Cd2AsBr (R3m, No. 160) (under 2 GPa pressure) was studied in DFT-PBE, where its V/N equals 30 A^3/atom. Within PBE+D3(BJ), Cd<sub>2</sub>SeTe (R3m) (+2% (0001) biaxial strain) (remark: without LO-TO splitting) is found to have a highest optical phonon frequency at Γ of 174 1/cm. lithium chloride (LiCl) (Fm-3m) (cell parameters taken from LiBr) was studied in GW (G0W0@PBE), where its calculated bandgap equals 8.1 eV. In experiments on unstrained LiCl (Fm-3m), the band gap is 9.5 eV (approximate, exciton absorption not clearly separated, optical absorption). Within MS2, HfNi<sub>2</sub>Si<sub>2</sub> (I4/mmm) (pressurized to 9 GPa) is found to have a density of states within about 0.2 eV of the Fermi energy of 0.515 states/eV per atom. Within SevenNet-l3i5 (machine-learned potential), rhenium ditelluride (ReTe<sub>2</sub>) (Pa-3) (remark: doubtful: it includes the strain energy of another functional's geometry) is found to have a ΔH<sub>f</sub> of 0.1 eV atom⁻¹. Within TPSS, rubidium hydroxide (RbOH) (Cmcm) (remark: doubtful: it relaxed to a cell whose proportions differ from the given one's by over 8%) is found to have a reciprocal of the direction-averaged inverse hole effective mass of 2.174 m₀. tantalum(V) oxide (Ta<sub>2</sub>O<sub>5</sub>) (Cmmm) (P2/m symmetry prior to optimization) was studied in DFT (LDA) (remark: without LO-TO splitting), where its highest optical phonon frequency at Γ equals 875 1/cm. Within PET-MAD-S 1.6 (machine-learned potential), tantalum dioxide fluoride (TaO<sub>2</sub>F) (P4<sub>2</sub>/mmc) (pressurized to 4.5 GPa) is found to have a V/N of 15 A^3/atom. Within DFT-PBE, Fe3Ni2 (P4/mmm) (+1.5% biaxial strain in the (100) plane, other dimensions held) (remark: doubtful) is found to have a strain energy of 6.367 meV/atom. Within DFT-PBEsol, TiSiC<sub>2</sub> (P3m1) (cell parameters taken from ZrSiC<sub>2</sub>) is found to have an average nearest-neighbour interatomic distance of 2.013 angstrom and a Ti-site bond length averaged over the 4 nearest neighbours of 2.086 angstrom. Zn7Se2Te5 (R3m) (-1.6% biaxial strain in the (0001) plane) was studied in DFT-PBE, where its cell length a equals 4.220 angstrom, its unit cell dimension c equals 74.05 angstrom, its crystallographic density D<sub>x</sub> equals 5.468 g/cm^3, its average nearest-neighbour interatomic distance equals 2.574 angstrom, its minimum first-shell distance around Zn equals 2.482 angstrom and its longest Zn–X distance (X = first-shell neighbor) equals 2.675 angstrom. Within SCAN, a two-dimensional structure of Ga<sub>4</sub>Te<sub>2</sub>SeS (-1.2% in-plane biaxial strain) (remark: doubtful) is found to have an ionization potential of 5.4 eV. YLuAsBi (R3m) was studied in DFT-PBE, where its cell length a equals 4.221 angstrom, its unit cell dimension c equals 21.14 angstrom, its crystallographic density D<sub>x</sub> equals 8.364 g/cm^3 and its average nearest-neighbour interatomic distance equals 2.950 angstrom. Within GFN1-xTB (tight binding), wurtzite GaN (P63mc) (+2.4% biaxial strain in the (10-10) plane) (remark: without LO-TO splitting) is found to have a highest optical phonon frequency at Γ of 431 1/cm. Measurements on unstrained GaN (P63mc) find a highest zone-centre phonon of 692 cm⁻¹ (300 K, inelastic x-ray scattering). Within PBE+U, Li<sub>2</sub>HgFeF<sub>7</sub> (Imma) is found to have a V/N of 13 A^3/atom. KNbS<sub>3</sub> (R3m) (uniaxial strain ∥ [0001]: +1.5%, transverse dimensions constant) was studied in DFT-PBE, where its strain energy equals 0.729 meV/atom and its axial stress under uniaxial loading (tensile positive) equals 0.897 GPa. Within GFN1-xTB (tight binding), wurtzite indium(III) nitride (+1% (10-10) biaxial strain) is found to have a V/N of 18 A^3/atom. In the lab, unstrained InN (P63mc) shows a volume of 15.39 Å³/atom (diffraction). Within MACE-MPA-0 (machine-learned potential), Co3FeSi4 (R3) is found to have an arithmetic mean of the Voigt and Reuss shear moduli of 135.7 GPa, a Young's modulus (Voigt–Reuss–Hill average) of 342.2 GPa, a c<sub>11</sub> of 418.8 GPa, a c<sub>12</sub> of 149.0 GPa, a c<sub>13</sub> of 147.7 GPa and a c<sub>33</sub> of 419.1 GPa. anatase titania was studied in DFT-PBE, where its conduction-band effective mass equals 0.61 m₀. When it is measured, the electron mass is 1 m_e (anatase, smallest effective mass, slightly oxygen-deficient). Ag<sub>3</sub>AuCu<sub>2</sub>Sn<sub>2</sub> (Amm2) (-2.25% (001) biaxial strain) was studied in rSCAN, where its V/N equals 17 A^3/atom. SnGe<sub>9</sub>Si<sub>6</sub> (P3m1) was studied in GFN1-xTB (tight binding), where its V/N equals 24 A^3/atom. Li2BiNbS6 (R-3) was studied in SevenNet-l3i5 (machine-learned potential), where its bulk elastic modulus equals 22 GPa. thorium dodecaboride (ThB<sub>12</sub>) (Fm-3m) ((111) in-plane biaxial strain of +2.4%, no out-of-plane cell relaxation) was studied in DFT-r2SCAN, where its average nearest-neighbour interatomic distance equals 1.861 angstrom, its minimum first-shell distance around B equals 1.759 angstrom and its longest B–X distance (X = first-shell neighbor) equals 1.852 angstrom. Ga<sub>3</sub>AlP<sub>2</sub>As<sub>2</sub> (Cm) (uniaxially strained by -0.75% along [001]) was studied in PBE+D3(BJ), where its V/N equals 22 A^3/atom. GaAl3As4 (Pm) (+1.5% shear strain between [001] and [100]) was studied in HSE06@PBE, where its calculated direct band gap equals 1.736 eV. When unstrained Ga0.25Al0.75As (alloy, F-43m) is measured, the smallest direct gap is 2.42 eV (300 K, Schottky barrier photoresponse). Within DFT-PBE, Ta5Fe4P4 (I4/m) is found to have a cell length a of 9.873 angstrom and a unit cell dimension c of 3.535 angstrom. Within DFT-PBE, Mn2NiO3 (P-3m1) (-0.8% uniaxial strain along [0001]) is found to have a calculated bandgap of 0.0 eV. Within WC, B2 ScRu (Pm-3m) (at 12 GPa) is found to have a density of states within about 0.2 eV of the Fermi energy of 0.787 states/eV per atom and an average Fermi velocity of 5.822 10⁵ m/s. Within DFT-PBE, Na<sub>2</sub>MnCl<sub>4</sub> (Pbam) (uniaxially strained by -3% along [001]) is found to have a maximum local spin moment of 4.460 Bohr magnetons, a strain energy of 2.713 meV/atom and an axial stress under uniaxial loading (tensile positive) of -1.211 GPa. Within DFT-r2SCAN, In<sub>2</sub>GaPSb<sub>2</sub> (I-4m2) (uniaxially strained by -1% along [001]) is found to have a strain energy of 0.489 meV/atom and an axial stress under uniaxial loading (tensile positive) of -0.530 GPa. Mo<sub>3</sub>HfS<sub>8</sub> (P-6m2) was studied in GFN1-xTB (tight binding) (remark: doubtful: it relaxed to a cell whose proportions differ from the given one's by over 8%), where its c<sub>33</sub> equals 77.37 GPa, its c<sub>44</sub> equals 6.39 GPa and its ν (Hill average) equals 0.326. Within DFT-PBE, HfTa<sub>3</sub>C<sub>2</sub>N<sub>2</sub> (P3m1) is found to have a V/N of 12 A^3/atom.